First-principles data

formula & space group & method & average volume per atom [Å³/atom] & measured \\
\hline
AgCd$_4$P$_3$ & I-4m2 & DFT (r2SCAN) & 22.5 & - \\
CaGaSnN$_3$ & R3m & DFT (r2SCAN) & 12.6 & - \\
Hf$_3$ZrSn$_2$C$_2$ & P3m1 & DFT (r2SCAN) & 17.5 & - \\
tetragonal CsAuCl$_3$ perovskite & I4/mmm & rev-vdW-DF2 & 29.7 & volume = 30.49 Å³/atom (diffraction) \\
CsCuS & Cmcm & hybrid DFT (HSE06) & 34.6 & - \\
GaSbO4 & P21212 & DFT (r2SCAN) & 10.6 & - \\
Ba$_2$IrH$_4$ & I4/mmm & DFT (r2SCAN) & 18.0 & - \\
Ba2IrGa & Amm2 & DFT (r2SCAN) & 32.4 & - \\
La$_4$PdTl$_{12}$ & I4/mmm & DFT (r2SCAN) & 28.6 & - \\
WC-type tantalum monocarbide & - & DFT (r2SCAN) & 11.6 & TaC (Fm-3m): volume = 11.04 Å³/atom (diffraction) \\
NaLiZnS$_2$ & Amm2 & DFT (r2SCAN) & 19.1 & - \\
NaAlTi$_3$O$_8$ & Cm & DFT (r2SCAN) & 10.7 & - \\